FeSe (space group P63/mmc); PBEsol; lowest optical phonon at the zone centre (negative if imaginary): 105.8 cm⁻¹
O1 Ti6 (space group P-31m, no. 162), uniaxially strained by +3.6% along [0001], zero transverse strain; r2SCAN (remark: without LO-TO splitting); top optical phonon: 472 cm⁻¹
TiFeCoGa (space group F-43m); HSEsol; calculated smallest direct gap: 0.957 eV
Co1 Mg2 Sn1 (space group P63/mmc, no. 194), uniaxially strained by +2% along [11-20]; PBEsol (remark: without LO-TO splitting); top optical phonon: 287 cm⁻¹
Al1 Pt4 Zn3 (space group I4/mmm, no. 139); optPBE-vdW; energy of formation: -0.67 eV per atom
SbNTe (space group P21/c); rVV10 (remark: doubtful: the result may have an error that comes from the set-up or the analysis); lowest optical phonon at the zone centre (negative if imaginary): -38.71 cm⁻¹
Hf2 N1 Pb1 (space group P63/mmc, no. 194); LDA (VWN); density of states within about 0.2 eV of the Fermi level: 0.423 states/eV per atom
C1 In1 Ti2 (space group P63/mmc, no. 194), uniaxially strained by -0.75% along [0001]; LDA; volume: 14.2 Å³ per atom
Bi1 Ge2 Rb2 Sb1 (space group Cm, no. 8); PBEsol; highest zone-centre vibration of the computed cell: 207.8 cm⁻¹
Y2C (space group Cmcm); HISS; calculated band gap: 0.00 eV [experiment: Y2C (R-3m): band gap = 0 eV (metallic, no gap)]
C3 Nb1 Ti5 (space group P31m, no. 157); SG4; density of states within about 0.2 eV of the Fermi level: 0.870 states/eV per atom
cubic perovskite SrFeO3, biaxially strained by -3% in the (110) plane; r2SCAN (remark: without LO-TO splitting); top optical phonon: 630 cm⁻¹ [experiment: unstrained SrFeO3 (cubic perovskite, Pm-3m): highest zone-centre phonon = 559 cm⁻¹ (300 K, far-infrared ellipsometry)]